Calculated properties

We ran GGA-PBE on cubic TaTi [Pm-3m, No. 221] and found that its formation energy is 0.1 eV/atom. When β-silver(I) telluride [P2_1/c, No. 14] (non-spin-polarized) is calculated with r2SCAN+rVV10, the formation energy is 0.0 eV/atom. In experiments on Ag2Te (monoclinic, P21/c), the formation enthalpy is -36 kJ/mol (298 K). When trigonal MnOHBr [P3m1, No. 156] is calculated with r2SCAN+rVV10, the formation energy is -1.3 eV/atom. We ran r²SCAN on hexagonal Ni8LuSrB2 [P6/mmm, No. 191] and found that its formation energy is -0.3 eV/atom. When cubic SnPbCs2I6 [Fm-3m, No. 225] is calculated with r²SCAN, the formation energy is -1.1 eV/atom. When SrEuSe2 [I41/amd] is calculated with r²SCAN, the formation energy is -2.3 eV/atom. When tetragonal Ga5V2 [P4/mbm, No. 127] is calculated with GGA-PBE, the formation energy is -0.2 eV/atom. As measured, it has a formation enthalpy of -116 kJ/mol, or -0.172 eV/atom (powder, 298 K, direct synthesis calorimetry). We ran r2SCAN+rVV10 on HgTeI [P21/c] and found that its formation energy is -0.2 eV/atom. We ran r2SCAN+U on zircon-type lanthanum orthovanadate and found that its formation energy is -3.2 eV/atom. We ran r2SCAN+D4 on monoclinic lithium pentafluoroorthotellurate [C2/m, No. 12] and found that its formation energy is -2.2 eV/atom. We ran r²SCAN on rhombohedral Sr2PH [R-3m, No. 166] and found that its formation energy is -1.0 eV/atom. We ran r2SCAN+D4 on hexagonal TiCuLi3S4 [P6_3mc, No. 186] and found that its formation energy is -1.2 eV/atom. When cubic magnesium molybdate [F-43m, No. 216] is calculated with r²SCAN, the formation energy is -2.4 eV/atom. Measurements on MgMoO4 (C2/m) find a formation enthalpy of -329.9 kcal/mol (298 K). When orthorhombic RuTiP [Pnma, No. 62] is calculated with r2SCAN+rVV10, the formation energy is -1.1 eV/atom. We ran GGA-PBE on cubic SnLi2 [Fm-3m, No. 225] and found that its formation energy is -0.1 eV/atom. We ran r²SCAN on red lead (Pb3O4) and found that its formation energy is -1.2 eV/atom. In experiments on Pb3O4 (P42/mbc), the formation enthalpy is -718.4 kJ/mol (298.15 K). We ran r²SCAN on orthorhombic MoHfGe [Pnma, No. 62] (non-spin-polarized) and found that its formation energy is -0.6 eV/atom. When vulcanite copper(II) telluride [Pmmn, No. 59] is calculated with r2SCAN+rVV10, the formation energy is -0.1 eV/atom. In experiments on CuTe (Pmmn), the formation enthalpy is -6 kcal/mol, or -0.13 eV/atom (298 K). We ran r2SCANh on orthorhombic SnHf2O6 [Pbcn, No. 60] and found that its formation energy is -3.1 eV/atom. When cubic Zn4MgPr [F-43m, No. 216] is calculated with r²SCAN, the formation energy is -0.2 eV/atom. When monoclinic Fe2CoO2F4 [P2_1/c, No. 14] is calculated with r2SCAN+U, the formation energy is -2.2 eV/atom. We ran HSE on rhombohedral Mg4P2Te [R3m, No. 160] and found that its formation energy is -0.8 eV/atom. When Na2IrO3 [C2/m] is calculated with r2SCAN+rVV10, the formation energy is -1.4 eV/atom. We ran r²SCAN on tetragonal Bi6PrTe [P4/nmm, No. 129] and found that its formation energy is -0.4 eV/atom. We ran r2SCAN+rVV10 on orthorhombic UO2Cl [Cmcm, No. 63] and found that its formation energy is -3.1 eV/atom. Experiment gives UO2Cl (phase not stated) a formation enthalpy of -1169.4 kJ/mol (298 K). We ran r²SCAN on SrPdCd2 [Cmcm] and found that its formation energy is -0.5 eV/atom. We ran r²SCAN on LaBe2H7 [Cm] and found that its formation energy is -0.3 eV/atom. We ran GGA-PBE on orthorhombic Ga2Os [Fddd, No. 70] and found that its formation energy is -0.1 eV/atom. We ran r²SCAN on B20 RhGe [P213] and found that its formation energy is -0.5 eV/atom. In the lab, RhGe (Pnma) shows a formation enthalpy of -113.8 kJ/mol (direct synthesis calorimetry). When BaLaCuFeO5 [Pmm2] is calculated with r2SCAN+U, the formation energy is -2.4 eV/atom. We ran r2SCAN+rVV10 on monoclinic VCu2NaSe4 [Cc, No. 9] and found that its formation energy is -0.7 eV/atom. We ran r²SCAN on tetragonal CoFeMn [P4/nmm, No. 129] and found that its formation energy is 0.0 eV/atom.